ZrNi2Si2 (I4/mmm): calculated and measured properties

Lattice constant c
- calculated, r²SCAN: 9.642 Å
- calculated, PBEsol: 9.635 Å
- measured: 9.68 Å (diffraction)

Lattice constant a
- calculated, PBEsol: 3.732 Å
- calculated, r²SCAN: 3.751 Å
- measured: 3.75 Å (diffraction)

Volume
- calculated, HSE12: 13.43 Å³/atom
- calculated, PBEsol: 13.42 Å³/atom
- calculated, HSEsol: 13.22 Å³/atom
- calculated, r²SCAN: 13.56 Å³/atom
- calculated, LDA: 13.1 Å³/atom
- calculated, HSE12s: 13.42 Å³/atom
- calculated, r2SCAN+SOC: 13.57 Å³/atom
- calculated, GAM: 13.07 Å³/atom
- calculated, WC: 13.51 Å³/atom
- calculated, PBE: 13.84 Å³/atom
- calculated, TM: 13.41 Å³/atom
- calculated, CHGNet 0.3.0 (machine-learned potential): 13.81 Å³/atom
- calculated, HSE06: 13.5 Å³/atom
- calculated, BLYP: 14.45 Å³/atom
- measured: 13.61 Å³/atom (diffraction)